{"compound": "SrNaIn2", "space_group": "Fm-3m", "system": "-0.8% [110] uniaxial strain", "method": "DFT (PBE)", "electronic density of states near the Fermi level (within about 0.2 eV) [states/eV per atom]": 0.532, "Fermi-surface average of v_F [10⁵ m/s]": 7.888, "E_strained − E_unstrained [meV/atom]": 0.080, "tension-positive uniaxial stress [GPa]": -0.171}
{"compound": "Ga2NP", "space_group": "P3m1", "system": "with the lattice vectors of Al2NP", "method": "DFT (PBEsol)", "remark": "without LO-TO splitting", "highest-frequency Γ mode without LO–TO splitting [cm-1]": 585}
{"compound": "HfSSe", "space_group": "R3m", "system": "+1.2% [1-100] uniaxial strain", "method": "r2SCAN+D3(BJ)", "lattice parameter a [Å]": 3.609, "lattice parameter c [Å]": 19.03, "ρ [g/cc]": 6.773, "average nearest-neighbor distance [Å]": 2.597, "shortest Hf–neighbor distance in the first coordination shell [Å]": 2.553, "maximum first-shell bond length around hafnium [Å]": 2.695}
{"compound": "Ta3VO10", "space_group": "Pm", "method": "DFT (PBE)", "volume per atom [A^3/atom]": 13.7}
{"compound": "cubic SrTiO3", "space_group": "Pm-3m", "system": "+0.5% uniaxial strain along [111]", "measured": "unstrained SrTiO3 (cubic perovskite, Pm-3m): highest zone-centre phonon = 546.1 cm⁻¹ (single crystal, 300 K, FTIR reflectivity)", "method": "DFT (PBEsol)", "remark": "without LO-TO splitting", "highest-frequency Γ mode without LO–TO splitting [cm-1]": 533}
{"compound": "orthorhombic silicon diselenide", "system": "(001) in-plane biaxial strain of -1.5%", "method": "r2SCAN+rVV10", "average electron effective mass [m₀]": 0.60}
{"compound": "W3Ge2Si4", "space_group": "I4/mmm", "system": "+2.25% biaxial strain in the (001) plane, other dimensions held", "method": "DFT (PBEsol)", "average nearest-neighbor distance [Å]": 2.612, "shortest Ge–neighbor distance in the first coordination shell [Å]": 2.673, "maximum first-shell bond length around germanium [Å]": 2.726}
{"compound": "Hg2Sn2S3Te", "space_group": "Pmmm", "method": "PW91", "electronic density of states near the Fermi level (within about 0.2 eV) [states/eV per atom]": 0.308}
{"compound": "HfTi2", "space_group": "C2/m", "system": "-2.4% [001] uniaxial strain", "method": "DFT (PBE)", "electronic density of states near the Fermi level (within about 0.2 eV) [states/eV per atom]": 1.132, "E_strained − E_unstrained [meV/atom]": 4.339, "tension-positive uniaxial stress [GPa]": -2.749}
{"compound": "GaBN2", "space_group": "Aem2", "method": "r2SCAN+rVV10", "ρ [g/cc]": 4.232, "average nearest-neighbor distance [Å]": 1.552, "lattice parameter a [Å]": 5.811, "unit cell dimension b [Å]": 6.116, "lattice parameter c [Å]": 4.792, "mean bond length between the Ga site and its 3 nearest neighbours [Å]": 1.838}
{"compound": "ThBiSe", "space_group": "P4/nmm", "method": "SevenNet-l3i5 (machine-learned potential)", "remark": "without LO-TO splitting", "highest-frequency Γ mode without LO–TO splitting [cm-1]": 141}
{"compound": "CdZn2SSe2", "space_group": "P3m1", "system": "0.5 GPa", "method": "r2SCAN meta-GGA", "direction-averaged optical dielectric constant": 6.096}
{"compound": "Sr4GeSeTe4", "space_group": "R3m", "method": "MACE-MPA-0 (machine-learned potential)", "lowest ω_opt(Γ) (< 0 if imaginary) [cm-1]": -51.42}
{"compound": "HfSnS2Se2", "space_group": "P3m1", "system": "(0001) in-plane biaxial strain of -3%", "method": "r2SCAN+rVV10", "calculated lowest direct bandgap [eV]": 1.445}
{"compound": "In3BP2As2", "space_group": "Pm", "method": "PET-OMat-S (machine-learned potential)", "lowest ω_opt(Γ) (< 0 if imaginary) [cm-1]": -89.58}
{"compound": "ThAl", "space_group": "Cmcm", "system": "+1.2% [100] uniaxial strain", "method": "DFT (PBEsol)", "volume per atom [A^3/atom]": 26.0}
{"compound": "inverse spinel magnesium gallate", "space_group": "Imma", "system": "uniaxial [010] strain of -2.4%, laterally clamped", "method": "r2SCAN meta-GGA", "remark": "doubtful", "directionally averaged hole effective mass (harmonic mean) [m₀]": 0.991}
{"compound": "Pb6MgSe7", "space_group": "R-3m", "method": "BLYP", "remark": "doubtful: it includes the strain energy of another functional's geometry", "ΔE_f [eV/atom]": -0.68}
{"compound": "In4GaP3Sb2", "space_group": "R3m", "system": "(11-20) in-plane biaxial strain of -4.5%", "method": "DFT (PBEsol)", "E_strained − E_unstrained [meV/atom]": 36.99, "average in-plane stress (σ_xx + σ_yy)/2 (tensile > 0) [GPa]": -4.644}
{"compound": "Al5P3As2", "space_group": "R3m", "system": "with the lattice vectors of Ga5P3As2", "method": "DFT (PBE)", "directionally averaged hole effective mass (harmonic mean) [m₀]": 0.344}
{"compound": "NbRuCoAg", "space_group": "Pmmm", "method": "MACE-MPA-0 (machine-learned potential)", "remark": "doubtful: it relaxed to a cell whose proportions differ from the given one's by over 8%", "volume per atom [A^3/atom]": 14.8}
{"compound": "ScAlO3", "space_group": "R3", "system": "-1.5% biaxial strain in the (0001) plane", "method": "DFT-LDA", "remark": "doubtful: the k-points may have missed a band edge, or a crossing of bands", "average electron effective mass [m₀]": 2.52}
{"compound": "InSn", "space_group": "P63/mmc", "method": "revPBE", "remark": "doubtful", "Fermi-surface average of v_F [10⁵ m/s]": 10.82}
{"compound": "lanthanum disilicide", "space_group": "P4132", "method": "DFT (PBEsol)", "volume per atom [A^3/atom]": 21.5}